First-principles data

rev-vdW-DF2 gives ScGe2SbTe5 in P3m1, #156 (under biaxial strain of -3% in the (0001) plane, other dimensions fixed) a strain energy per atom of 18.62 meV/atom and a mean in-plane stress σ∥ (positive = tensile) of -3.584 GPa. mBJ gives CuAg7O4 in R-3m, #166 a conduction-band effective mass of 1.25 m0. When MoCl3 (C2/m) is measured, a = 6.112, b = 9.782, c = 6.315 Å (300 K, powder X-ray diffraction, on the paper's own axes). When unstrained MoCl3 (α, C2/m) is measured, the density is 3.74 g/cm³. rVV10 gives alpha-MoCl3 ((001)-plane biaxial strain: -2.4%) an a-axis length of 6.002 Å, a length of lattice vector b of 9.617 Å, a unit cell dimension c of 6.375 Å, a crystal density of 3.820 g/cm³, an average distance from each atom to its closest neighbor of 2.426 Å and a shortest Cl–neighbor distance in the first coordination shell of 2.390 Å. r²SCAN+D3(BJ) gives GdGa2AlO6 in R3, #146 (uniaxially strained by +1.5% along [0001]) a max. atomic spin moment ms of 6.753 μB.